When Li₂GaAlO₄ (#12) (under biaxial strain of +3% in the (001) plane, other dimensions fixed) is calculated with PET-MAD-S 1.6 (machine-learned potential), the total energy per atom referenced to zero strain is 14.65 meV/atom and the mean in-plane stress σ_∥ (positive = tensile) is 8.688 GPa. When Al5GaP6 (P31m) is calculated with HSE06, the calculated energy band gap is 2.46 eV. We ran r²SCAN on Ga₂AlN₃ (#71) (-0.5% strain applied along the [001] axis) and found that its directionally averaged hole effective mass (harmonic mean) is 0.580 m₀, its total energy per atom referenced to zero strain is 0.352 meV/atom and its uniaxial stress (tension positive) is -2.323 GPa. We ran PBE on a two-dimensional structure of molybdenum ditelluride (MoTe₂) (+0.5% in-plane biaxial strain) and found that its average nearest-neighbour interatomic distance is 2.746 Å, its z_max − z_min of the atomic positions is 3.611 Å, its shortest bond length from Mo to its first coordination sphere is 2.746 Å and its maximum first-shell bond length around molybdenum is 2.746 Å. We ran r²SCAN on K3MgFe2F9 (Cmmm) and found that its total magnetic moment per atom is 0.00 μ_B/atom. We ran PBE on GaAlO3 (R3c) (+0.8% biaxial strain in the (0001) plane) and found that its V/N is 9.5 Å³ per atom. We ran PBE on Fe₃CoPt₄ (#12) (+0.5% strain applied along the [001] axis) and found that its near-Fermi-level density of states (DOS, window half-width ≈ 0.2 eV) is 0.642 states/eV per atom, its spin polarization P close to the Fermi level is -40.45 %, its largest atomic spin magnetic moment is 3.024 Bohr magnetons, its total energy per atom referenced to zero strain is 0.257 meV/atom and its uniaxial stress (tension positive) is 1.293 GPa. We ran MS2 on InScAsI (#187) and found that its near-Fermi-level density of states (DOS, window half-width ≈ 0.2 eV) is 0.405 states/eV per atom. When Pd₃AuSn₂ (#164) (+2% strain applied along the [1-100] axis) is calculated with PBEsol, the mean strain normal to the load axis is -0.824 %. We ran LDA on MnSnBi (#69) (biaxially strained by -1.5% in the (010) plane) and found that its near-Fermi-level density of states (DOS, window half-width ≈ 0.2 eV) is 0.595 states/eV per atom, its spin polarization P close to the Fermi level is -10.31 %, its largest atomic spin magnetic moment is 3.254 Bohr magnetons, its total energy per atom referenced to zero strain is 3.899 meV/atom and its mean in-plane stress σ_∥ (positive = tensile) is -1.954 GPa. When sulfur (S) (#152) is calculated with LDA (remark: doubtful: it relaxed to a cell whose proportions differ from the given one's by over 8%), the V/N is 20.7 Å³ per atom. Measurements on S (Fddd) find a volume of 25.76 Å³/atom (298 K, diffraction). We ran PBEsol on CSi₅ (#119) (shear strain of +1.5% between the [100] and [001] directions) and found that its average nearest-neighbour interatomic distance is 2.156 Å, its shortest bond length from Si to its first coordination sphere is 2.029 Å and its maximum first-shell bond length around silicon is 2.304 Å.